Computed values

Compound  Space group  System  Method  Remark  Result  experiment
GaB2NSb2  P3m1  -  MS2  doubtful: it includes the strain energy of another functional's geometry  enthalpy of formation 0.19 eV per atom  -
Na4Zr2Se3S3  Cm  -  PBEsol0+SOC  -  calculated lowest direct band-gap energy E_dir 2.513 eV  -
SnS2  R-3m  (0001) in-plane biaxial strain of -0.8%  r2SCAN+D3(BJ)  -  mean atomic volume 22.8 Å^3/atom  -
BaPbBO3Br  P3  -  r2SCAN-L  -  calculated lowest direct band-gap energy E_dir 4.193 eV  -
GeSi3  P-4m2  shear strain of +3% between the [100] and [001] directions  MN15  -  calculated bandgap energy 1.89 eV  -
LiZrSe2  P-3m1  -0.75% uniaxial strain along [0001]  WC  -  DOS near EF (about ±0.2 eV) 0.418 states/eV per atom; average vF 5.046 10⁵ m/s  -
MnNi2SnN  P4/mmm  -  MS0  -  magnetic moment 0.49 μB/atom  -
D019 WCo3  -  (0001) in-plane biaxial strain of -1%  r²SCAN  -  lowest Γ-point phonon frequency excluding acoustic modes (imaginary reported as negative) 104.9 cm-1  -
SiO2  C2221  under 6 GPa pressure  PBEsol  -  mean atomic volume 12.4 Å^3/atom  SiO2 (C2221) at ambient pressure: volume = 15.08 Å³/atom (diffraction)
Cu2Pt3  P-3m1  -  r²SCAN  -  enthalpy of formation 0.10 eV per atom  -
Ta2NbAsP2  Amm2  -2% [001] uniaxial strain  TM  -  mean atomic volume 15.9 Å^3/atom  -
Ti4Pt4Ge3Si  Amm2  -  rev-vdW-DF2  doubtful: it includes the strain energy of another functional's geometry  enthalpy of formation -0.87 eV per atom  -